First-principles data

[LDA] HfAu2 (I4/mmm): ΔEf = -0.65 eV/atom
[GGA-PBEsol] Mn3HgSe2Te2 (P3m1) (remark: not the ground state): ΔEf = -0.04 eV/atom
[r²SCAN] Ba4Au4BiSb3 (P-43m): ΔEf = -0.80 eV/atom
[HSE06] TaZr2Ge6 (C222) (remark: doubtful: it includes the strain energy of another functional's geometry): ΔEf = -0.48 eV/atom
[N12] HgWO4 (I41/a): ΔEf = -1.44 eV/atom; vs measured: HgWO4 (C2/c): formation enthalpy -937 kJ/mol (298 K)
[HSE06] ScZrRu2 (P4/mmm): ΔEf = -0.87 eV/atom
[MACE-MPA-0 (machine-learned potential)] SrCaPd2Ga2 (P-3m1): ΔEf = -0.70 eV/atom
[PET-MAD-S 1.6 (machine-learned potential)] Cu3Au-type Pt3Pb: ΔEf = -0.13 eV/atom
[r2SCAN+rVV10+SOC] BaMgAg (P4/nmm): ΔEf = -0.17 eV/atom
[HSE06] LaY2Tl3S3TeSe2 (Cm): ΔEf = -1.56 eV/atom
[HSE06] Nb4N2SnS (P-6m2): ΔEf = -0.81 eV/atom
[GGA-PBEsol] ZrPd (P4/nmm): ΔEf = -0.61 eV/atom; vs measured: ZrPd (Cm): formation enthalpy -122.6 kJ/mol (high-temperature mixing calorimetry at 1400 K)
[GGA-PBEsol] B2NP (Pmc21): ΔEf = -0.46 eV/atom
[r²SCAN] MoNb2CN2 (I4/mmm): ΔEf = -0.72 eV/atom
[LDA] CaSc2Te3 (P-3m1): ΔEf = -1.37 eV/atom
[PET-OMat-S (machine-learned potential)] Sr2NiI6 (C2/m) (remark: doubtful: it includes the strain energy of another functional's geometry): ΔEf = -1.22 eV/atom